Simulation summary

According to PET-MAD-S 1.6 (machine-learned potential), AuIn2 (Pnma) (-2% biaxial strain in the (010) plane) has an elastic strain energy of 4.153 meV/atom and a mean in-plane normal stress in the tension-positive convention of -1.437 GPa.

According to optPBE-vdW, HfNb2Si2C5 (R3m, no. 160) has a formation energy from the elements of -0.02 eV atom⁻¹.

According to HSE06+D3, n-butane (C4H10) ((001) in-plane biaxial strain of -3.6%, no out-of-plane cell relaxation) has a calculated lowest direct bandgap of 8.635 eV.

At the PET-OMat-S (machine-learned potential) level, LiSbSe2 (R-3m, no. 166) shows a formation energy from the elements of -0.63 eV atom⁻¹.

At the rVV10 level, C15H10O2 (P-1, no. 2) shows a cell volume per atom of 9.3 Å³ per atom. In the lab, it shows a volume of 9.78 Å³/atom (296 K, diffraction).

According to r2SCAN+D3(BJ), CClF3 (Cmc2_1, no. 36) (at 3 GPa) has an average electron effective mass of 2.30 m_0.

According to r²SCAN, orthorhombic tridymite (SiO2) (C222_1, no. 20) (+0.8% (010) biaxial strain) has an elastic strain energy of -0.025 meV/atom and a mean in-plane normal stress in the tension-positive convention of 0.301 GPa.

According to r²SCAN, Sc2CuAgTe4 (Ima2, no. 46) has a hole eff. mass (directional harmonic avg.) of 0.290 m_0.

According to mBJ, Ga2AlN2P (Imm2, no. 44) has a hole eff. mass (directional harmonic avg.) of 0.523 m_0 and a median optical transition energy of 6.953 eV.

According to PBEsol+SOC, AlMnNi2C (P4/mmm, no. 123) has a magnetic moment per atom of 0.04 μ_B/atom.

According to r²SCAN, Ag2Sb2MnSe6 (C2/m, no. 12) (lattice parameters set to Ag2Sb2MnS6 values) has an incompressibility of 92 GPa.

According to TASK, Al4SiO8 (C2/m, no. 12) (-3.6% (001) biaxial strain) has a calculated lowest direct bandgap of 7.782 eV. In experiments on unstrained Al4SiO8 (mullite, Pbam), the band gap is 7.7 eV (single crystal, 2:1-mullite).

According to MEAM (force field), ZrGa2-type TiAl2 (shear strain of +6.75% between the [001] and [010] directions) has an elastic strain energy of 16.63 meV/atom and a τ of 4.818 GPa.

According to AM05, Cu4Ag2Al9 (C2/m) (+0.75% uniaxial strain along [010]) has a density of states within about 0.4 eV of the Fermi energy of 0.320 states/eV per atom.

According to HSE06, RbYbSe2 (R-3m, no. 166) (-1% (0001) biaxial strain) (remark: doubtful: two programs disagree under PBEsol) has a cell volume per atom of 29.2 Å³ per atom.

At the PBEsol level, Nb2Mn (I4/mmm, no. 139) (remark: without LO-TO splitting) shows a top zone-centre optical mode of 261 cm^-1.

According to PET-OMAD-S (machine-learned potential), Sn3Pb2Si3 (P3m1, no. 156) (at 1 GPa) has a cell volume per atom of 29.5 Å³ per atom.

According to PBEsol, MoCo4Pt (F-43m, no. 216) (remark: without LO-TO splitting) has a top zone-centre optical mode of 421 cm^-1.

At the r²SCAN level, CrNi2S4 (P-1, no. 2) (lattice parameters set to CrV2S4 values) shows a density of states within about 0.4 eV of the Fermi energy of 0.516 states/eV per atom, a spin polarization around the Fermi energy of 22.09 % and a maximum local spin moment of 2.652 μ_B.

At the HSE06 level, ramsdellite TiO2 (+2% (100) biaxial strain) shows a d_max from O to its first coordination shell of 2.042 Å and a strain perpendicular to the (100) plane of -1.528 %.

At the LAK level, Pt2Al3 (P63/mmc) shows a calculated bandgap energy of 0.00 eV.

At the SevenNet-0 (machine-learned potential) level, rock salt CdS (at 5 GPa) shows a cell volume per atom of 19.6 Å³ per atom. In the lab, CdS (F-43m) at ambient pressure shows a volume of 24.81 Å³/atom (diffraction).

At the HSE06 level, Hf4AlC3 (P6_3/mmc, no. 194) shows a calculated bandgap energy of 0.00 eV.

According to PBEsol, BaMoH6 (R-3m, no. 166) has a formation energy from the elements of 0.13 eV atom⁻¹.